| Compound | Space group | lab value | Theory | Average volume per atom [A^3/atom] |
|---|---|---|---|---|
| BaCo2(AsO4)2 | R-3 | volume 13.08 Å³/atom (293 K, diffraction) | r2SCAN meta-GGA | 13.1 |